With GLLB-SC, we obtain for Zn6S5Se in P3m1 (-1% biaxial strain in the (0001) plane) a theoretical Eg^dir of 2.888 eV. With DFT-r2SCAN, we obtain for As1 B3 N1 P1 in P3m1 a theoretical Eg^dir of 0.444 eV. With DFT-PBE, we obtain for wadsleyite (Mg2SiO4) in Imma (+1% axial strain along [001] at fixed cross-section) a theoretical Eg^dir of 4.691 eV. In the lab, unstrained Mg2SiO4 (Pnma) shows an optical gap of 8.4 eV (optical absorption and reflectivity). With DFT-HSE06, we obtain for CuAu-ordered Ga2AsSb a theoretical Eg^dir of 0.664 eV. Experimentally, GaAs0.5Sb0.5 (alloy, F-43m) has a band gap of 0.81 eV.